Computed values

Crystal & Space group & Case & Functional & Remark & Result & measured \\
\hline
ZnMg3O4 & C2/m, monoclinic & neutral magnesium vacancy defect (site 3 of 3), 32-atom simulation cell & HSE & - & calculated largest eigenvalue gap in the neighborhood of the Fermi level 3.181 eV; calculated electronic gap between occupied and empty levels 0.304 eV; total magnetization of the cell 0.000 Bohr magnetons; highest spin moment of any atom 0.372 Bohr magnetons & - \\
Pt5Ti5Ge3Si2 & R3m, rhombohedral & hafnium-on-titanium substitution (site 5 of 5), Hf doping level: 6.67% & HSE & - & calculated largest eigenvalue gap in the neighborhood of the Fermi level 1.682 eV; calculated electronic gap between occupied and empty levels 1.682 eV & - \\
TaTl2KSe4 & I-42m, tetragonal & - & HSE & - & calculated largest eigenvalue gap in the neighborhood of the Fermi level 2.934 eV; calculated electronic gap between occupied and empty levels 2.934 eV & - \\
Ti2HgCl4 & C2/m & Br substituting for Cl (site 2 of 2), 25% Br & HSEsol & - & calculated largest eigenvalue gap in the neighborhood of the Fermi level 0.721 eV; calculated electronic gap between occupied and empty levels 0.721 eV & - \\
GdKTe2 & R-3m, rhombohedral & neutral gadolinium vacancy defect, 28-atom simulation cell & HSE & doubtful: the k-points may have missed a band edge, or a crossing of bands & calculated largest eigenvalue gap in the neighborhood of the Fermi level 2.009 eV & - \\
RbMg4Bi3 & P4/mmm & neutral Rb vacancy, 32-atom cell & r²SCAN & - & calculated largest eigenvalue gap in the neighborhood of the Fermi level 0.920 eV; calculated electronic gap between occupied and empty levels 0.000 eV & - \\
Li2B2S5 & Cmcm, orthorhombic & - & LDA & - & calculated largest eigenvalue gap in the neighborhood of the Fermi level 2.193 eV; calculated electronic gap between occupied and empty levels 2.193 eV & - \\
potassium hexafluoroiridate(IV) (K2IrF6) & P-3m1, trigonal & neutral fluorine self-interstitial, 27-atom simulation cell & HSE & doubtful & calculated largest eigenvalue gap in the neighborhood of the Fermi level 2.167 eV & - \\
NbTaSnO6 & Cm, monoclinic & - & r2SCAN50 & - & calculated largest eigenvalue gap in the neighborhood of the Fermi level 5.945 eV; calculated electronic gap between occupied and empty levels 5.945 eV & - \\
Ni4MgO8 & R-3m, rhombohedral & - & HSE & - & calculated largest eigenvalue gap in the neighborhood of the Fermi level 1.778 eV; calculated electronic gap between occupied and empty levels 1.778 eV; highest spin moment of any atom 1.714 Bohr magnetons & - \\
weberite-type Na2Te2O7 & - & silver-on-sodium substitution (site 1 of 2), 1/8 substitution & HSEsol & doubtful & calculated largest eigenvalue gap in the neighborhood of the Fermi level 1.118 eV & - \\
Cs2Se2O5 & P1, triclinic & - & MS0 & - & calculated largest eigenvalue gap in the neighborhood of the Fermi level 4.148 eV; calculated electronic gap between occupied and empty levels 4.148 eV & - \\
CZTS (Cu2ZnSnS4) & I-42m, tetragonal & iron-on-zinc substitution, 1/4 substitution & HISS & - & calculated largest eigenvalue gap in the neighborhood of the Fermi level 1.923 eV; calculated electronic gap between occupied and empty levels 1.923 eV; total magnetization of the cell 4 Bohr magnetons; highest spin moment of any atom 3.578 Bohr magnetons & - \\
tantalum pentoxide (Ta2O5) & Cmmm, orthorhombic & - & PBEsol0+SOC & - & calculated largest eigenvalue gap in the neighborhood of the Fermi level 4.320 eV; calculated electronic gap between occupied and empty levels 4.320 eV & Ta2O5 (phase not stated): band gap = 4.0 eV (approximate) \\
HfAg2Cl6 & - & zinc-on-silver substitution in a sheet, 1/8 substitution & HSE & - & calculated largest eigenvalue gap in the neighborhood of the Fermi level 3.229 eV; total magnetization of the cell 1 Bohr magnetons; highest spin moment of any atom 0.174 Bohr magnetons & - \\
Hg2Cd4Se3Te3 & P3m1, trigonal & silver-on-mercury substitution (next to 1 Se and 3 Te), 1/6 substitution & HSE & - & calculated largest eigenvalue gap in the neighborhood of the Fermi level 0.384 eV; calculated electronic gap between occupied and empty levels 0.000 eV & - \\
TaLaMg2N4 & Pmn21, orthorhombic & - & HSE & - & calculated largest eigenvalue gap in the neighborhood of the Fermi level 3.471 eV; calculated electronic gap between occupied and empty levels 3.471 eV & - \\
PdK2O2 & Cmc21, orthorhombic & neutral lithium interstitial, 30-atom simulation cell & HSE & doubtful & calculated largest eigenvalue gap in the neighborhood of the Fermi level 1.654 eV & - \\
Ti5HfN4O6 & Cm, monoclinic & silicon-on-nitrogen substitution (site 1 of 4), 1/12 substitution & HSE & doubtful & calculated largest eigenvalue gap in the neighborhood of the Fermi level 1.323 eV & - \\
MoWS2Se2 & P-6m2, hexagonal & tellurium-on-sulfur substitution, 1/8 substitution & LDA & - & calculated largest eigenvalue gap in the neighborhood of the Fermi level 0.630 eV; calculated electronic gap between occupied and empty levels 0.630 eV & MoWS2Se2 (alloy, P63/mmc): optical gap = 1.74 eV (nanostructure, UV-Vis absorbance) \\
Na3InCl6 & R3 & - & DSH & - & calculated largest eigenvalue gap in the neighborhood of the Fermi level 7.124 eV; calculated electronic gap between occupied and empty levels 7.124 eV & - \\
Na2BSO4F3 & P-1, triclinic & nitrogen-on-oxygen substitution (site 2 of 4), N doping level: 4.17% & HSE & - & calculated largest eigenvalue gap in the neighborhood of the Fermi level 3.684 eV; calculated electronic gap between occupied and empty levels 3.152 eV; total magnetization of the cell 1 Bohr magnetons; highest spin moment of any atom 0.527 Bohr magnetons & - \\
Bi2MgBa2 & C2/c, monoclinic & indium-on-magnesium substitution, 1/6 substitution & HSE & - & calculated largest eigenvalue gap in the neighborhood of the Fermi level 0.700 eV; calculated electronic gap between occupied and empty levels 0.000 eV & - \\
Hf3Sr2O8 & C2/m, monoclinic & - & HSE & - & calculated largest eigenvalue gap in the neighborhood of the Fermi level 5.954 eV; calculated electronic gap between occupied and empty levels 5.954 eV & - \\